DFT results

Crystal & Space group & Functional & Remark & Result & experiment \\
\hline
Ba$_3$CaSe$_4$ & Cmmm, orthorhombic & r2SCAN and r2SCAN+rVV10 & - & clamped-ion dielectric permittivity ε(∞) 4.92; ionic dielectric constant 8.20; real part of the refractive index 2.22; birefringence Δn 0.005; reflectivity below the band gap 0.143; electronic polarizability 36.3 Å³ per formula unit & - \\
Mg$_2$SbO$_2$(AsO$_4$) & Cmcm, orthorhombic & hybrid DFT (HSE06) & - & clamped-ion dielectric permittivity ε(∞) 3.21; real part of the refractive index 1.79; birefringence Δn 0.126; reflectivity below the band gap 0.080; electronic polarizability 13.1 Å³ per formula unit & - \\
Sr$_3$GaN$_3$ & P6$_3$/m, hexagonal & DFT (r2SCAN) & - & clamped-ion dielectric permittivity ε(∞) 6.06; ionic dielectric constant 8.00; real part of the refractive index 2.46; birefringence Δn 0.457; reflectivity below the band gap 0.178; electronic polarizability 20.1 Å³ per formula unit & - \\
BaBi$_2$F$_8$ & C2/m, monoclinic & DFT (r2SCAN) & - & clamped-ion dielectric permittivity ε(∞) 3.01; ionic dielectric constant 25.5; real part of the refractive index 1.73; birefringence Δn 0.045; reflectivity below the band gap 0.072; electronic polarizability 16.0 Å³ per formula unit & - \\
AgInSeS & I2$_1$2$_1$2$_1$, orthorhombic & r2SCAN and r2SCAN+rVV10 & - & clamped-ion dielectric permittivity ε(∞) 7.38; real part of the refractive index 2.72; birefringence Δn 0.016; reflectivity below the band gap 0.213; electronic polarizability 16.7 Å³ per formula unit; highest polar longitudinal optical phonon frequency 331 cm-1 & - \\
Sm3(BO3)S3 & P-1 & DFT (r2SCAN) & - & clamped-ion dielectric permittivity ε(∞) 5.41; ionic dielectric constant 9.54; real part of the refractive index 2.33; birefringence Δn 0.069; reflectivity below the band gap 0.159; electronic polarizability 24.7 Å³ per formula unit & - \\
InSbS & Cm, monoclinic & hybrid DFT (HSE06) & - & clamped-ion dielectric permittivity ε(∞) 9.90; real part of the refractive index 3.15; birefringence Δn 0.461; reflectivity below the band gap 0.268; electronic polarizability 14.9 Å³ per formula unit & - \\
Cu$_2$WO$_5$ & C2/m, monoclinic & hybrid DFT (HSE06) & - & clamped-ion dielectric permittivity ε(∞) 3.81; real part of the refractive index 1.95; birefringence Δn 0.134; reflectivity below the band gap 0.104; electronic polarizability 12.4 Å³ per formula unit & - \\
BaSn(PO$_4$)$_2$ & P-3, trigonal & DFT (r2SCAN) & - & clamped-ion dielectric permittivity ε(∞) 2.86; ionic dielectric constant 6.97; real part of the refractive index 1.69; birefringence Δn 0.020; reflectivity below the band gap 0.066; electronic polarizability 15.0 Å³ per formula unit & - \\
LiH$_2$PO$_4$ & Pna2$_1$, orthorhombic & DFT (r2SCAN) & - & clamped-ion dielectric permittivity ε(∞) 2.24; ionic dielectric constant 2.48; real part of the refractive index 1.50; birefringence Δn 0.017; reflectivity below the band gap 0.039; electronic polarizability 5.68 Å³ per formula unit & - \\
Mg2Si2As3P & C2 & hybrid DFT (HSE06) & - & clamped-ion dielectric permittivity ε(∞) 8.22; real part of the refractive index 2.87; birefringence Δn 0.057; reflectivity below the band gap 0.233; electronic polarizability 30.7 Å³ per formula unit & - \\
InVO$_4$-I & - & hybrid DFT (HSE06) & - & clamped-ion dielectric permittivity ε(∞) 3.65; real part of the refractive index 1.91; birefringence Δn 0.006; reflectivity below the band gap 0.098; electronic polarizability 9.27 Å³ per formula unit & - \\
BaCuPS$_4$ & I-4, tetragonal & r2SCAN and r2SCAN+rVV10 & - & clamped-ion dielectric permittivity ε(∞) 5.27; ionic dielectric constant 6.33; real part of the refractive index 2.30; birefringence Δn 0.192; reflectivity below the band gap 0.155; electronic polarizability 25.2 Å³ per formula unit & - \\
CuGaSnSe$_4$ & I-4, tetragonal & hybrid DFT (HSE06) & - & clamped-ion dielectric permittivity ε(∞) 7.88; real part of the refractive index 2.81; birefringence Δn 0.045; reflectivity below the band gap 0.225; electronic polarizability 28.6 Å³ per formula unit & - \\
BaFe$_2$OS$_2$ & Pmmn, orthorhombic & r2SCAN and HSE06 & - & clamped-ion dielectric permittivity ε(∞) 6.22; ionic dielectric constant 6.95; real part of the refractive index 2.49; birefringence Δn 0.639; reflectivity below the band gap 0.183; electronic polarizability 18.5 Å³ per formula unit & - \\
cubic CaTiO$_3$ & - & DFT (r2SCAN) & has imaginary modes & clamped-ion dielectric permittivity ε(∞) 5.58; real part of the refractive index 2.36; birefringence Δn 0.000; reflectivity below the band gap 0.164; electronic polarizability 8.25 Å³ per formula unit; highest polar longitudinal optical phonon frequency 844 cm-1 & CaTiO3 (Pnma): electronic permittivity = 5.7 (single crystal, infrared reflectivity fit); CaTiO3 (perovskite, Pnma): refractive index = 2.34 (natural mineral); CaTiO3 (perovskite, orthorhombic, Pnma): size of the birefringence = 0.002 (single crystal, at 589 nm) \\